First-principles data

Cu3GeS4 (space group #121) | r2SCAN+SOC | near-Fermi-level density of states (DOS, window half-width ≈ 0.2 eV): 0.572 states/eV per atom
ScMg3 (space group #194) | OFR2 | near-Fermi-level density of states (DOS, window half-width ≈ 0.2 eV): 0.896 states/eV per atom
Ta5Al (space group Cmmm) | optB88-vdW | near-Fermi-level density of states (DOS, window half-width ≈ 0.2 eV): 0.930 states/eV per atom
TaVGa (space group Imma), +1% biaxial strain in the (100) plane, other dimensions held | optB88-vdW | near-Fermi-level density of states (DOS, window half-width ≈ 0.2 eV): 0.762 states/eV per atom
LaTaSbO (space group #129) | HSE06 hybrid DFT | near-Fermi-level density of states (DOS, window half-width ≈ 0.2 eV): 0.529 states/eV per atom
RhPt3 (space group Pmmm) | DFT (PBEsol) | near-Fermi-level density of states (DOS, window half-width ≈ 0.2 eV): 1.815 states/eV per atom | shear modulus (VRH average): 97.75 GPa | polycrystalline Young's modulus (Hill): 263.8 GPa | Poisson's ratio (Voigt–Reuss–Hill average): 0.349 | longitudinal wave velocity of the polycrystalline aggregate: 4.652 km/s | polycrystalline transverse sound velocity: 2.238 km/s; vs experiment: RhPt3 (alloy, Fm-3m): Young's modulus 201.3 GPa (compiled from Darling)
Rh3In4 (space group R-3m) | HISS | near-Fermi-level density of states (DOS, window half-width ≈ 0.2 eV): 0.364 states/eV per atom
IrGa2 (space group #225) | revTPSS | near-Fermi-level density of states (DOS, window half-width ≈ 0.2 eV): 0.431 states/eV per atom | mean carrier speed at the Fermi energy: 8.700 10⁵ m/s
rock salt ScSe (space group #225), +2% (001) biaxial strain, out-of-plane dimension fixed | r2SCAN meta-GGA | near-Fermi-level density of states (DOS, window half-width ≈ 0.2 eV): 0.645 states/eV per atom | mean carrier speed at the Fermi energy: 6.280 10⁵ m/s | E_strain: 11.46 meV atom⁻¹ | average in-plane normal stress (+ tensile, − compressive): 4.203 GPa
ZnLaSn (space group #139), constrained to the MgLaSn lattice | HISS (remark: doubtful: the average over energy may be far from the value at the Fermi level itself, and can even change the other way) | near-Fermi-level density of states (DOS, window half-width ≈ 0.2 eV): 0.316 states/eV per atom
Sn3Se4Te2 (space group #164) | rVV10 | near-Fermi-level density of states (DOS, window half-width ≈ 0.2 eV): 0.389 states/eV per atom
Mn5Si (space group Cmmm), at 2 GPa | DFT (PBEsol) | near-Fermi-level density of states (DOS, window half-width ≈ 0.2 eV): 1.205 states/eV per atom | spin polarization ratio near the Fermi energy: 40.57 % | highest spin moment of any atom: 2.130 Bohr magnetons
MoIrAl (space group #74) | r2SCAN+SOC | near-Fermi-level density of states (DOS, window half-width ≈ 0.2 eV): 0.680 states/eV per atom
V5Ru (space group #65), -0.75% equibiaxial strain in (100) | HISS+SOC | near-Fermi-level density of states (DOS, window half-width ≈ 0.2 eV): 0.567 states/eV per atom | E_strain: 1.779 meV atom⁻¹ | average in-plane normal stress (+ tensile, − compressive): -3.138 GPa
LaAuSn (space group #186), -2% equibiaxial strain in (0001) | HSE06 hybrid DFT (remark: doubtful: the average over energy may be far from the value at the Fermi level itself, and can even change the other way) | near-Fermi-level density of states (DOS, window half-width ≈ 0.2 eV): 0.246 states/eV per atom
IrCu (space group #129) | optB86b-vdW | near-Fermi-level density of states (DOS, window half-width ≈ 0.2 eV): 0.736 states/eV per atom | mean carrier speed at the Fermi energy: 3.370 10⁵ m/s | shear modulus (VRH average): 107.1 GPa | polycrystalline Young's modulus (Hill): 277.7 GPa | C11: 406.2 GPa | C12: 155.8 GPa
CaRu2Ge2 (space group I4/mmm) | DFT (PBEsol) | near-Fermi-level density of states (DOS, window half-width ≈ 0.2 eV): 0.476 states/eV per atom | Drude plasma energy ħω_p averaged over directions: 3.121 eV | in-plane Drude plasma frequency: 3.488 eV | c-axis Drude plasma frequency: 2.209 eV | (ρλ)_avg over directions: 19.20 10⁻¹⁶ Ω m² | basal-plane resistivity scaling figure of merit (ρ_0λ): 15.29 10⁻¹⁶ Ω m²
ordered Sr2Zn0.5Mg0.5 (space group #123) | DFT (PBEsol) | near-Fermi-level density of states (DOS, window half-width ≈ 0.2 eV): 0.872 states/eV per atom | shear modulus (VRH average): 12.42 GPa | polycrystalline Young's modulus (Hill): 30.39 GPa | C11: 35.27 GPa | C12: 7.84 GPa | C13: 12.93 GPa
Pd2Au (space group #139) | HSE12 | near-Fermi-level density of states (DOS, window half-width ≈ 0.2 eV): 0.458 states/eV per atom | mean carrier speed at the Fermi energy: 7.181 10⁵ m/s
HgSbP (space group #156) | optB88-vdW | near-Fermi-level density of states (DOS, window half-width ≈ 0.2 eV): 0.070 states/eV per atom
CaYAgGa (space group #216) | r2SCAN+rVV10 | near-Fermi-level density of states (DOS, window half-width ≈ 0.2 eV): 0.495 states/eV per atom | mean carrier speed at the Fermi energy: 5.726 10⁵ m/s | Drude plasma energy ħω_p averaged over directions: 4.632 eV | (ρλ)_avg over directions: 13.65 10⁻¹⁶ Ω m²
ScAl2Si2 (space group #164) | WC | near-Fermi-level density of states (DOS, window half-width ≈ 0.2 eV): 0.364 states/eV per atom
CaRh2Zn2B (space group #123) | r2SCAN meta-GGA | near-Fermi-level density of states (DOS, window half-width ≈ 0.2 eV): 0.346 states/eV per atom | Drude plasma energy ħω_p averaged over directions: 4.131 eV | in-plane Drude plasma frequency: 4.028 eV | c-axis Drude plasma frequency: 4.328 eV | (ρλ)_avg over directions: 15.91 10⁻¹⁶ Ω m² | basal-plane resistivity scaling figure of merit (ρ_0λ): 16.44 10⁻¹⁶ Ω m²
CdY3C (space group #221) | HISS | near-Fermi-level density of states (DOS, window half-width ≈ 0.2 eV): 0.953 states/eV per atom
AlCu (space group #191) | DFT-LDA | near-Fermi-level density of states (DOS, window half-width ≈ 0.2 eV): 0.296 states/eV per atom
CdGeN2 (space group R3m) | DFT-LDA | near-Fermi-level density of states (DOS, window half-width ≈ 0.2 eV): 0.136 states/eV per atom
GeSn3 (space group I-42d) | TASK | near-Fermi-level density of states (DOS, window half-width ≈ 0.2 eV): 0.007 states/eV per atom
Be5Sc (space group #191) | HSE06 hybrid DFT | near-Fermi-level density of states (DOS, window half-width ≈ 0.2 eV): 0.195 states/eV per atom
rock-salt TaC (space group Fm-3m), +3% uniaxial strain along [110] | DFT-LDA | near-Fermi-level density of states (DOS, window half-width ≈ 0.2 eV): 0.313 states/eV per atom | mean carrier speed at the Fermi energy: 9.366 10⁵ m/s | Drude plasma energy ħω_p averaged over directions: 8.216 eV | (ρλ)_avg over directions: 7.000 10⁻¹⁶ Ω m² | tension-positive uniaxial stress: 13.98 GPa; vs experiment: unstrained TaC (Fm-3m): plasma energy 7.9 eV (fit to optical phase data)
Ir3In2Al (space group P4/mmm) | HSE06 hybrid DFT | near-Fermi-level density of states (DOS, window half-width ≈ 0.2 eV): 0.246 states/eV per atom
NbMo4Pt2Al (space group #115), constrained to the NbMo4Pt2Cu lattice | r2SCAN+SOC | near-Fermi-level density of states (DOS, window half-width ≈ 0.2 eV): 0.767 states/eV per atom
La2InGe (space group #123) | SCAN | near-Fermi-level density of states (DOS, window half-width ≈ 0.2 eV): 0.686 states/eV per atom